{"compound": "InVO4", "space_group": "Pnc2, No. 30", "system": "in the unit cell of InNbO4", "method": "HSE06", "calculated band gap [eV]": 3.43}
{"compound": "Sc4NbTe4", "space_group": "C2/m, No. 12", "system": "in the unit cell of Sc4SbTe4", "method": "HSE06", "calculated band gap [eV]": 0.00}
{"compound": "V4Co4SiGe3", "space_group": "P-43m, No. 215", "system": "pressure: 8 GPa", "method": "GW (G0W0 from PBEsol)", "calculated band gap [eV]": 1.03}
{"compound": "SrPdPt2O6", "space_group": "Cmmm", "system": "+4.5% biaxial strain in the (100) plane", "method": "PBEsol+DMFT", "calculated band gap [eV]": 0.00}
{"compound": "AlAu", "space_group": "P-3m1", "system": "4 + 4 superlattice", "method": "PBEsol", "calculated band gap [eV]": 0.00, "lab value": "AlAu (monoclinic B31, P21/m): band gap = 0 eV (metallic, no gap)"}
{"compound": "alpha-Si3N4", "system": "shear strain of +4.5% between the [0001] and [11-20] directions", "method": "HSE06", "calculated band gap [eV]": 6.02, "lab value": "unstrained Si3N4 (P31c): optical gap = 5.6 eV (powder, diffuse reflectance edge)"}
{"compound": "Zr6PtPd", "space_group": "Pm-3, No. 200", "method": "HSE06", "calculated band gap [eV]": 0.00}
{"compound": "zinc-blende AlAs", "space_group": "F-43m", "system": "+1.5% uniaxial strain along [110]", "method": "LDA", "calculated band gap [eV]": 1.31, "lab value": "unstrained AlAs (zincblende, F-43m): band gap = 2.15 eV (300 K, indirect)"}
{"compound": "SnHfO3", "space_group": "R3m", "method": "HSE06", "calculated band gap [eV]": 3.74}
{"compound": "TaWSe3Te", "space_group": "P3m1, No. 156", "system": "shear strain of +3% between the [0001] and [1-100] directions", "method": "LDA", "calculated band gap [eV]": 0.00}
{"compound": "Li2O", "space_group": "Fm-3m", "method": "HSE06", "calculated band gap [eV]": 6.60, "lab value": "optical gap = 6.6 eV (optical absorption)"}
{"compound": "Mg2ZnCdIn2", "space_group": "P-4m2, No. 115", "method": "HSE12s", "calculated band gap [eV]": 0.00}